crystal  symmetry  case  functional  result  experiment
trigonal ordered Ga0.75Al0.25As  P3m1, no. 156  +1.5% strain applied along the [0001] axis  GW (G₀W₀@PBE)  calculated minimum vertical band gap 1.263 eV  Ga0.75Al0.25As (alloy, F-43m): band gap = 1.81 eV (film, 300 K, direct, reflectivity)
NiPS3  C2/m  -  PBE0  calculated minimum vertical band gap 3.700 eV; max. atomic spin moment ms 1.466 μB  band gap = 1.6 eV (monoclinic, approximate), ordered moment = 1.05 μB (monoclinic layered honeycomb, for Ni, quoted from earlier experiment)
PtPdF8  C2  -  HSE03  calculated minimum vertical band gap 1.760 eV  -
monoclinic ZrPtS4  P2/m, no. 10  -  PBE+D3(BJ)  calculated minimum vertical band gap 0.817 eV  -